Computed values

1. monoclinic Pb<sub>5</sub>SrTe<sub>6</sub> [#12], +1.5% biaxial strain in the (001) plane: HSE06 electron effective mass 0.19 m_e
2. Cs2La2TeSe3 [P3m1], +1% biaxial strain in the (11-20) plane: HSE06 theoretical band gap 2.33 eV
3. trigonal ZnMg<sub>5</sub>Se<sub>3</sub>Te<sub>3</sub> [#156], -1.5% biaxial strain in the (11-20) plane: HSE06 lattice constant a 4.322 Å, lattice constant c 20.95 Å, density 3.893 g/cm³, mean distance to the nearest neighbour 2.587 Å, shortest distance from Zn to its first shell of neighbours 2.464 Å, longest distance from Zn to its first shell of neighbours 2.669 Å
4. C10H12N2O8S2 [P-1]: r²SCAN+D3(BJ) formation energy -0.46 eV/atom
5. VNi3 [P63/mmc]: PBEsol volume 10.8 Å³/atom [lab value: VNi3 (I4/mmm): volume 11.14 Å³/atom (diffraction)]
6. orthorhombic CoFePCl [#25], on the lattice of FeCoPBr: rev-vdW-DF2 density of states within about 0.2 eV of the Fermi level 0.708 states/eV per atom, mean Fermi velocity 2.106 10⁵ m/s
7. tetragonal Co<sub>2</sub>RhFe [#123]: PBEsol (remark: without LO-TO splitting) highest zone-center phonon 265 cm-1
8. tetragonal Ni<sub>3</sub>Au<sub>2</sub>CoSi<sub>6</sub> [#99]: TPSS (remark: doubtful: it includes the strain energy of another functional's geometry) formation energy -0.20 eV/atom
9. tetragonal NiFe<sub>2</sub>Mn [#123]: OFR2 (remark: doubtful) density of states within about 0.2 eV of the Fermi level 0.914 states/eV per atom, mean Fermi velocity 3.378 10⁵ m/s, spin polarisation near the Fermi level 16.92 %, largest spin moment on one atom 2.102 μB
10. rhombohedral ULa<sub>6</sub>O<sub>12</sub> [#148], +0.5% biaxial strain in the (0001) plane: r²SCAN lattice constant a 10.53 Å, lattice constant c 9.955 Å, density 6.584 g/cm³, mean distance to the nearest neighbour 2.268 Å, shortest distance from La to its first shell of neighbours 2.365 Å, longest distance from La to its first shell of neighbours 2.811 Å [lab value: unstrained ULa6O12 (R-3): a = 10.468, c = 9.982 Å (diffraction)]
11. hexagonal HfRbBr<sub>3</sub> [#194]: SevenNet-0 (machine-learned potential) shear modulus (Hill average) 4.43 GPa, Young's modulus (Hill average) 12.11 GPa, elastic constant C11 16.73 GPa, elastic constant C12 10.58 GPa, elastic constant C13 12.83 GPa, elastic constant C33 47.25 GPa
12. rhombohedral Nb<sub>6</sub>C<sub>3</sub>N [#146]: r²SCAN formation energy -0.80 eV/atom
13. rhombohedral In<sub>2</sub>ScKBr<sub>6</sub> [#146], at 3 GPa: GW (G0W0@PBEsol) theoretical band gap 4.29 eV
14. Mg2Ge [Pnma], +1.6% biaxial strain in the (001) plane, other dimensions held: LDA density of states within about 0.4 eV of the Fermi level 0.208 states/eV per atom, energy relative to the unstrained cell 4.132 meV/atom, mean in-plane stress, positive in tension 2.019 GPa
15. orthorhombic SnZrCa<sub>2</sub>O<sub>6</sub> [#25]: PBEsol density 4.705 g/cm³, mean distance to the nearest neighbour 2.070 Å, lattice constant a 4.062 Å, lattice constant b 5.682 Å, lattice constant c 5.904 Å, mean distance from the Ca site to its first shell of neighbours 2.473 Å
16. triclinic C<sub>5</sub>H<sub>16</sub>N<sub>2</sub>O<sub>10</sub>P<sub>2</sub> [#2]: rVV10 lattice constant a 6.829 Å, lattice constant b 9.534 Å, lattice constant c 10.51 Å, density 1.782 g/cm³, mean distance to the nearest neighbour 1.144 Å, shortest distance from O to its first shell of neighbours 0.981 Å